Simulation summary

HSEsol+SOC run on RuCoAg2Al6 (space group P3m1, #156), biaxial ε_∥ = -1.2%, (10-10) plane finished: atomic volume = 15.2 Å³ per atom
HSE06 run on Hg2Zn3Se3Te2 (space group Cm, #8) finished: atomic volume = 27.8 Å³ per atom
r2SCAN run on AlTi4W5 (space group P4/mmm, #123) finished: atomic volume = 15.7 Å³ per atom
PBEsol run on MgHg2Hf3Ti3Ag3 (space group Cmm2, #35) finished: atomic volume = 18.6 Å³ per atom
r2SCAN run on Ti5Pb (space group Cmmm, #65), biaxial ε_∥ = -0.5%, (001) plane finished: atomic volume = 18.2 Å³ per atom
rev-vdW-DF2 run on TaWV2S8 (space group Pmm2, #25), AFM, alternating (010) planes finished: atomic volume = 18.0 Å³ per atom
PBEsol+D3(BJ) run on cubic LaAlO3 (space group Pm-3m, #221) finished: atomic volume = 10.6 Å³ per atom [lab value: volume 11.11 Å³/atom (diffraction)]
r2SCAN+D3(BJ) run on SnSe2 (space group R-3m, #166), +3% axial strain in the [11-20] direction finished: atomic volume = 27.1 Å³ per atom [lab value: unstrained SnSe2 (P-3m1): volume 25.74 Å³/atom (diffraction)]
HSE06 run on Sc4CoAu2Ga (space group R-3m, #166) finished: atomic volume = 18.3 Å³ per atom
mBEEF run on Ge5Se3Te2 (space group C2/m), at 1.5 GPa finished: atomic volume = 22.9 Å³ per atom
rev-vdW-DF2 run on Ti2MnPt2CuSn2 (space group P-4m2, #115) finished: atomic volume = 15.9 Å³ per atom
HSE06 run on AuBi (space group P6_3/mmc, #194) finished: atomic volume = 25.5 Å³ per atom